Calculated properties

crystal, symmetry, system, expt., theory, remark, result
SnS2, -, sheet, -, HSE06@PBE, -, calculated bandgap 2.44 eV
SrNbO3, "P4/mbm, #127", -, -, SevenNet-l3i5 (machine-learned potential), -, formation energy from the elements -2.76 eV/atom
NbWMo2Se8, "Pmm2, #25", ε_biax = +3% in the (010) plane, -, DFT (LDA), -, calculated bandgap 0.00 eV
La2NiTiS6, "Fm-3m, #225", -, -, DFT-r2SCAN, -, cell volume per atom 19.9 A^3/atom
gamma-Si3N4, -, -, "Si3N4 (beta, P63/m): highest zone-centre phonon = 1045 cm⁻¹ (ceramic, 300 K, micro-Raman)", r2SCAN+D4, without LO-TO splitting, top zone-centre optical mode 990 cm-1
SnSiSSe3, "P3m1, #156", -, -, PBE+D3(BJ), -, theoretical density 5.142 g/cm^3; mean NN distance 2.560 angstrom; lattice constant a 3.599 angstrom; c lattice constant 11.97 angstrom; average Si-site bond length (6 nearest neighbors) 2.464 angstrom
In2AlNSb2, "I-4m2, #119", -, -, DFT (LDA), without LO-TO splitting, top zone-centre optical mode 370 cm-1
TiTaC2, "R3m, #160", ε_biax = +2% in the (0001) plane, -, DFT-PBE, -, lattice strain Δd/d_0 of the (0001) planes -1.898 %